compound	space group	case	theory	remark	result	measured
Al2AsSb	P-4m2	-	PET-MAD-S 1.6+D3(BJ) (machine-learned potential)	-	lowest q = 0 optical phonon frequency ν_opt (minus sign if imaginary) 81.85 cm^-1	-
HgMg2SeTe2	P3m1	-	GW (G0W0@PBE)	-	computed minimum direct energy gap 0.886 eV	-
Hf2Cd	I4/mmm	-	rev-vdW-DF2	-	lowest q = 0 optical phonon frequency ν_opt (minus sign if imaginary) 85.16 cm^-1	-
ordered In0.75Ga0.25Se0.75S0.25	P3m1	-	rVV10	-	heat of formation -0.5 eV/atom	-
TiAl	P-6m2	ε_biax = +2% in the (0001) plane	LDA	-	DOS near EF (about ±0.2 eV) 1.300 states/eV per atom; ⟨vF⟩ 2.888 10⁵ m/s; strain energy Es 8.595 meV per atom; average in-plane stress (tensile positive) 3.774 GPa	-
Mg3Cd3SeTe5	P3m1	-	PBE	-	me* 0.12 mₑ	-
ZrO2	Pnma	-	PET-OMAD-S (machine-learned potential)	-	atomic volume 21 A^3/atom	ZrO2 (P21/c): volume = 11.72 Å³/atom (diffraction)
Cu2O	Pn-3m	ε_biax = +1.2% in the (001) plane	PBEsol	-	me* 0.94 mₑ	unstrained Cu2O (cuprite, Pn-3m): electron mass = 1 m_e (single crystal, 1.2 K, magneto-absorption up to 32 T with exciton level fit)
antifluorite Li2O	-	P = 12 GPa	GW (G0W0@LDA)	-	computed minimum direct energy gap 9.291 eV	-
KCuVN2	P-4m2	ε_biax = -1.5% in the (001) plane	LDA	-	DOS near EF (about ±0.2 eV) 0.474 states/eV per atom	-
ordered Hf0.5Zr0.5NF	P-4m2	-	rVV10	-	heat of formation -2.5 eV/atom	-
YSc3Al2N6	C2	ε_biax = -2% in the (001) plane	PBE	doubtful	me* 0.30 mₑ	-
InGaAl2N4	P-42m	+1% biaxial strain in the (001) plane	PBE0	-	computed band gap 3.8 eV	-
HfSe2	-	two-dimensional (2D) nanosheet, using the HfS2 cell parameters	LDA	doubtful: the gap is so narrow that the bands may be crossed or inverted	computed minimum direct energy gap 1.264 eV	-
ordered Cd0.6Mg0.4S0.8Se0.2	R3m	-	PBE	-	atomic volume 26 A^3/atom	-
theta-Al2O3	C2/m	-	PBE	-	atomic volume 10 A^3/atom	volume = 9.37 Å³/atom (diffraction)
LaLuO3	P21/m	+2.4% biaxial strain in the (100) plane	rSCAN	-	computed minimum direct energy gap 4.341 eV	unstrained LaLuO3 (perovskite, Pnma): optical gap = 5.6 eV
VWSSe3	P3m1	-	PBE+D3(BJ)	-	atomic volume 19 A^3/atom	-
Cd3SeTe2	P-3m1	-	PBE	-	DOS near EF (about ±0.2 eV) 0.353 states/eV per atom	-
Cs2NaAuCl6	I4/mmm	-	PBE	-	heat of formation -1.3 eV/atom	-
sphalerite-type CdSe	-	-	PBE	-	incompressibility 45 GPa	CdSe (P63mc): bulk modulus = 53 GPa
hexagonal close-packed Li	-	-	PBE	-	atomic volume 20 A^3/atom	volume = 21.34 Å³/atom (78 K, diffraction)
Mg2TiGeO6	R3	-	PW91	-	computed band gap 3.1 eV	-
h-BN	P63/mmc	-2.4% uniaxial deformation along [1-100]	rVV10	-	cell length a 2.478 angstrom; c-axis lattice parameter 6.644 angstrom; volumetric mass density 2.300 g/cm3; mean nearest-neighbour (NN) spacing 1.429 angstrom; shortest B nearest-neighbour distance 1.429 angstrom; maximum distance from B to its first-shell neighbors 1.447 angstrom	unstrained BN (hexagonal, P63/mmc): density = 2.2 g/cm³; unstrained BN (hexagonal, graphite-like, P63/mmc): a = 2.504, c = 6.674 Å